{"formula": "Ga4AlN2As3", "sg": "R3m", "xc": "r²SCAN+D4", "volume per atom [Å3/atom]": 18}
{"formula": "WMn2GaB4", "sg": "Pmmm", "xc": "BEEF-vdW", "density of states N(E) averaged over approximately E_F ± 0.2 eV [states/eV per atom]": 0.427, "spin polarization near the Fermi level [%]": -16.70, "max. atomic spin moment m_s [μB]": 1.512}
{"formula": "β-GaSe", "sg": "P6_3/mmc", "case": "ε_[0001] = +0.5%, uniaxial", "xc": "B3LYP", "photon energy at which the absorption coefficient reaches 10 μm⁻¹ [eV]": 3.831, "power reflection coefficient at 589 nm [%]": 22.01, "refractive index at a wavelength of 589 nm": 2.768, "k (589 nm)": 0.001, "refractive index at a wavelength of 193 nm": 2.007, "k (193 nm)": 2.111, "experiment": "unstrained GaSe (phase not stated): refractive index = 2.6 (mid-infrared)"}
{"formula": "intermetallic WIr2Co", "sg": "Cmcm", "xc": "DFT-r2SCAN", "density of states N(E) averaged over approximately E_F ± 0.2 eV [states/eV per atom]": 0.823}
{"formula": "MgLa2NbO6 (magnesium lanthanum niobium oxide)", "sg": "R-3", "xc": "mBEEF", "remark": "doubtful: a missing or small moment may come from starting with too little spin, or none", "theoretical band gap [eV]": 0.0}
{"formula": "ordered In0.2Al0.8Sb", "sg": "Imm2", "xc": "DFT-PBEsol", "volume per atom [Å3/atom]": 30}
{"formula": "Li3CeSb2 (lithium cerium antimonide)", "sg": "P-3m1", "xc": "MGGAC", "total magnetic moment per atom [μ_B/atom]": 0.2}
{"formula": "Zr4C2PO", "sg": "R-3m", "xc": "SevenNet-l3i5 (machine-learned potential)", "lowest optical phonon frequency at Γ (imaginary shown as negative) [cm^-1]": 62.98}
{"formula": "Au2SnSb (gold tin antimonide)", "sg": "P4/mmm", "case": "ε_[110] = -1.6%, uniaxial", "xc": "revTPSS", "density of states N(E) averaged over approximately E_F ± 0.2 eV [states/eV per atom]": 0.434, "average v_F [10⁵ m/s]": 11.64, "E_strain [meV atom⁻¹]": 3.551, "uniaxial stress σ (positive in tension) [GPa]": -3.120}
{"formula": "Nb2MoWSe8", "sg": "Pm", "case": "+2% biaxial strain in the (001) plane", "xc": "rSCAN", "remark": "doubtful: the cells may differ in a second way, such as a distortion that only some of them made, so their differences needn't come from the stated change", "density of states N(E) averaged over approximately E_F ± 0.4 eV [states/eV per atom]": 0.404}
{"formula": "GeSn6C", "sg": "R3m", "xc": "DFT-r2SCAN", "volume per atom [Å3/atom]": 30}
{"formula": "Cs2TlCl5", "sg": "I4mm", "xc": "DFT (LDA)", "remark": "without LO-TO splitting", "top zone-centre optical mode [cm^-1]": 280}
{"formula": "intermetallic Fe3Cu", "sg": "Pm-3m", "xc": "DFT-r2SCAN", "remark": "doubtful", "volume per atom [Å3/atom]": 12}
{"formula": "intermetallic CaPdCuGa2", "sg": "I-4m2", "case": "at 10 GPa", "xc": "DFT-HSE06", "theoretical band gap [eV]": 0.0}
{"formula": "intermetallic YCoIn5", "sg": "P4/mmm", "case": "ε_[001] = +0.8%, uniaxial", "xc": "DFT-r2SCAN", "power reflection coefficient at 589 nm [%]": 64.53, "refractive index at a wavelength of 589 nm": 4.071, "k (589 nm)": 4.493, "refractive index at a wavelength of 193 nm": 0.807, "k (193 nm)": 2.281}
{"formula": "ordered Ga0.8Al0.2As0.2P0.8", "sg": "Imm2", "case": "+2.25% [100]/[010] shear strain", "xc": "GFN1-xTB (tight binding)", "E_strain [meV atom⁻¹]": 0.921, "tangential stress [GPa]": 0.584}
{"formula": "CdTe (cadmium telluride)", "sg": "P4_2/mnm", "case": "+2.25% [001]/[110] shear strain", "xc": "DFT-r2SCAN", "hole conductivity effective mass (directional harmonic mean) [mₑ]": 0.290, "E_strain [meV atom⁻¹]": 0.602, "tangential stress [GPa]": 0.234, "experiment": "unstrained CdTe (F-43m): hole mass = 0.72 m_e"}
{"formula": "intermetallic URuGa5", "sg": "P4/mmm", "case": "ε_[001] = +2.4%, uniaxial", "xc": "DFT-r2SCAN", "density of states N(E) averaged over approximately E_F ± 0.4 eV [states/eV per atom]": 0.502, "max. atomic spin moment m_s [μB]": 2.260}
{"formula": "CaIn2SiO6", "sg": "Cc", "xc": "DFT-HSE06", "theoretical direct band gap [eV]": 3.790}
{"formula": "CsCl-type LaIn", "xc": "r²SCAN+rVV10", "formation energy from the elements [eV atom⁻¹]": -0.7}
{"formula": "stannite Cu2CdSnTe4", "case": "under biaxial strain of -1.2% in the (110) plane", "xc": "optB88-vdW", "theoretical band gap [eV]": 0.0}
{"formula": "CaGe2O5", "sg": "P-1", "case": "-1.5% biaxial strain in the (001) plane", "xc": "DFT-PBEsol", "E_strain [meV atom⁻¹]": 4.290, "average in-plane stress (tensile positive) [GPa]": -4.014}
{"formula": "intermetallic Ti2Cr", "sg": "I4/mmm", "case": "under biaxial strain of +1.5% in the (001) plane", "xc": "DFT-HSE06", "density of states N(E) averaged over approximately E_F ± 0.2 eV [states/eV per atom]": 0.882, "average v_F [10⁵ m/s]": 4.038}
{"formula": "MgPtO3 (magnesium platinum oxide)", "sg": "P6_322", "xc": "DFT-r2SCAN", "volume per atom [Å3/atom]": 11}
{"formula": "BaSrPt2Ga3", "sg": "Cm", "xc": "PET-OMat-S (machine-learned potential)", "arithmetic mean of the Voigt and Reuss shear moduli [GPa]": 22.66, "Hill-averaged Young's modulus [GPa]": 60.74, "ν_VRH": 0.340, "speed of sound (longitudinal, polycrystalline) [km s⁻¹]": 3.356, "transverse acoustic velocity v_T in polycrystalline form [km s⁻¹]": 1.652, "Θ_D (elastic) [K]": 192.7}
{"formula": "ordered Mg0.5Hg0.5S", "sg": "P3m1", "xc": "DFT-PBEsol", "remark": "without LO-TO splitting", "top zone-centre optical mode [cm^-1]": 329}
{"formula": "MgSb2O6", "sg": "P-31m", "xc": "DFT-HSE06", "mass per unit volume [g/cm3]": 5.743, "mean distance to the closest neighbouring atom [Å]": 2.008, "a [Å]": 5.168, "length of lattice vector c [Å]": 4.547, "⟨d⟩ from the Sb site to its 6 NNs [Å]": 1.987, "experiment": "a = 5.116, c = 4.538 Å (powder XRD); MgSb2O6 (bystromite, P42/mnm): density = 5.7 g/cm³"}
{"formula": "NbPO5", "sg": "P4/nmm", "xc": "DFT-HSE06", "a [Å]": 6.412, "length of lattice vector c [Å]": 4.130, "mass per unit volume [g/cm3]": 3.988, "mean distance to the closest neighbouring atom [Å]": 1.584}
{"formula": "InAlS2Se", "sg": "Cmc21", "case": "+3% biaxial strain in the (010) plane, other dimensions held", "xc": "rev-vdW-DF2", "theoretical band gap [eV]": 1.1}
{"formula": "Rh4Sb4SeS3", "sg": "R3", "case": "+3% biaxial strain in the (0001) plane, other dimensions held", "xc": "DFT-PBEsol", "remark": "doubtful", "conduction-band effective mass [mₑ]": 0.36}
{"formula": "LiNbO3-type ZnGeO3", "xc": "HSE06+BSE", "n(589 nm) with excitonic effects": 2.052}
{"formula": "HgWO4 (mercury tungsten oxide)", "sg": "I4_1/a", "xc": "DFT-HSE06", "remark": "doubtful", "hole conductivity effective mass (directional harmonic mean) [mₑ]": 2.216}